[PBEsol ΔSCF, scaled to measurement] Li2CaSiO4 (I-42m): estimated energy of Ce³⁺'s lowest 4f-5d absorption = 3.41 eV
[PBEsol ΔSCF, scaled to measurement] thallium calcium iodide TlCaI3 (Cmcm, #63): estimated energy of Ce³⁺'s lowest 4f-5d absorption = 3.30 eV
[PBEsol ΔSCF, scaled to measurement] calcium yttrium fluoride Ca2YF7 (C2, #5), site: Ca1: estimated energy of Ce³⁺'s lowest 4f-5d absorption = 3.96 eV
[PBEsol ΔSCF, scaled to measurement] AlCaN3Si (Cc, #9): estimated energy of Ce³⁺'s lowest 4f-5d absorption = 2.67 eV
[PBEsol ΔSCF, scaled to measurement] AlH4ISr (P4/n, #85): estimated energy of Ce³⁺'s lowest 4f-5d absorption = 3.12 eV
[PBEsol ΔSCF, scaled to measurement] orthorhombic F3Y: estimated energy of Ce³⁺'s lowest 4f-5d absorption = 4.92 eV
[PBEsol ΔSCF, scaled to measurement] Li3SrAlO4 (P1): estimated energy of Ce³⁺'s lowest 4f-5d absorption = 2.91 eV